PbMn2O6 (11-20) in P-31m (9.8 Å thick layer) was studied in r2SCAN meta-GGA (remark: not the ground state), where its maximum site-projected spin moment equals 2.534 Bohr magnetons.

MnC4N6 in P42/mnm was studied in mBEEF (remark: not the ground state), where its maximum site-projected spin moment equals 4.565 Bohr magnetons. Measurements on MnC4N6 (Pnnm) find an ordered moment of 4.61 μB (for Mn, neutron powder diffraction).

VSnS4 in P2/c was studied in HSE06+D3(BJ), where its maximum site-projected spin moment equals 1.093 Bohr magnetons.

A 2D form of TiMnS4 in P2/m (1L) was studied in HSE12s, where its maximum site-projected spin moment equals 3.640 Bohr magnetons.

Within r2SCAN meta-GGA, gadolinium orthoaluminate perovskite (100) (10.6 Å thick layer) is found to have a maximum site-projected spin moment of 6.930 Bohr magnetons.

Within HSE06 hybrid DFT, AgMnZrS4 in Imma (remark: not the ground state) is found to have a maximum site-projected spin moment of 4.167 Bohr magnetons.

Ni4ZnO5 (100) in C2/m (12.8 Å thick layer) was studied in r2SCAN meta-GGA (remark: not the ground state), where its maximum site-projected spin moment equals 1.681 Bohr magnetons.

sodium manganese trichloride in R-3 was studied in rSCAN, where its maximum site-projected spin moment equals 4.516 Bohr magnetons.

Within GGA-PBEsol, AuCoF6 in P-1 is found to have a maximum site-projected spin moment of 3.113 Bohr magnetons.

zircon-type EuCrO4 (100) (3.6 Å thick layer) was studied in SOGGA, where its maximum site-projected spin moment equals 6.410 Bohr magnetons.

MnSnSb2O8 in Cmmm was studied in HSE06 hybrid DFT (remark: not the ground state), where its maximum site-projected spin moment equals 4.368 Bohr magnetons.

The point defect Ru_{Ta} in β-trilithium tantalate (substitution level 1/4) was studied in r2SCAN+D3(BJ)-ATM (remark: doubtful: differences from other cells or methods may come from unequal k-meshes, smearings or other settings), where its maximum site-projected spin moment equals 1.675 Bohr magnetons.

Within vdW-DF-cx, HfVO4 (100) in C2/m (6.0 Å thick layer) is found to have a maximum site-projected spin moment of 0.943 Bohr magnetons.

pseudobrookite-type ferrous dititanate (001) (15.0 Å thick layer) was studied in GGA-PBEsol, where its maximum site-projected spin moment equals 3.437 Bohr magnetons.

Cs2VF2Br4 in I4/mmm was studied in r2SCAN meta-GGA, where its maximum site-projected spin moment equals 0.982 Bohr magnetons.

The (11-20) surface of NiCuF6 in R-3 (7.3 Å film) was studied in vdW-DF-cx (remark: doubtful), where its maximum site-projected spin moment equals 1.695 Bohr magnetons.

Within M06-SX, Na2FeBr4 in Cmmm is found to have a maximum site-projected spin moment of 3.698 Bohr magnetons.

The point defect S_{As} in K4Na2AsBi in P-6m2 (substitution level 1/4) was studied in HSE06 hybrid DFT, where its maximum site-projected spin moment equals 0.011 Bohr magnetons.

Within r2SCAN meta-GGA, the point defect W_{Si} in cubic monocalcium silicate perovskite (substitution level 1/8) (remark: doubtful: differences from other cells or methods may come from unequal k-meshes, smearings or other settings) is found to have a maximum site-projected spin moment of 0.998 Bohr magnetons.

BaTaRhO6 in P312 was studied in GGA-PBEsol, where its maximum site-projected spin moment equals 0.937 Bohr magnetons.

Within M08-HX, the point defect Pb_{P} (site 1 of 2) in calcium monophosphide in P-62m (substitution level 1/18) is found to have a maximum site-projected spin moment of 0.250 Bohr magnetons.

TlMnAsI6 (11-20) in P312 (7.3 Å thick layer) was studied in r2SCAN meta-GGA, where its maximum site-projected spin moment equals 4.370 Bohr magnetons.

Ca2CoTeO6 (010) in P21/c (11.2 Å thick layer) was studied in r2SCAN meta-GGA, where its maximum site-projected spin moment equals 2.862 Bohr magnetons.

InMnI3 (001) in C2/m (10.6 Å thick layer) was studied in r2SCAN meta-GGA (remark: not the ground state), where its maximum site-projected spin moment equals 4.391 Bohr magnetons.

InMnF3 (010) in Ama2 (13.5 Å thick layer) was studied in r2SCAN meta-GGA (remark: not the ground state), where its maximum site-projected spin moment equals 4.287 Bohr magnetons.

AgNi2GaF8 in Cmmm was studied in r2SCAN meta-GGA, where its maximum site-projected spin moment equals 1.758 Bohr magnetons.

sodium nickel dioxide (010) in P21/c (13.5 Å thick layer) was studied in r2SCAN+rVV10, where its maximum site-projected spin moment equals 1.470 Bohr magnetons.

Within r2SCAN meta-GGA, iron orthovanadate in Imma is found to have a maximum site-projected spin moment of 3.969 Bohr magnetons. As measured, FeVO4 (P-1) has an ordered moment of 4.51 μB (for Fe, the largest of three sites, along the ellipse's major axis, at 2 K, by neutron diffraction).

Within r2SCAN meta-GGA, ZnIrF6 in R-3 is found to have a maximum site-projected spin moment of 0.602 Bohr magnetons.

Within GGA-PBEsol, LiCrGe2O6 (001) in C2/c (5.1 Å thick layer) is found to have a maximum site-projected spin moment of 2.334 Bohr magnetons.

MnCl2Br2 in P-1 was studied in r2SCAN+rVV10, where its maximum site-projected spin moment equals 3.169 Bohr magnetons.

Within r2SCAN meta-GGA, La3CoGaS7 in P63 is found to have a maximum site-projected spin moment of 2.471 Bohr magnetons.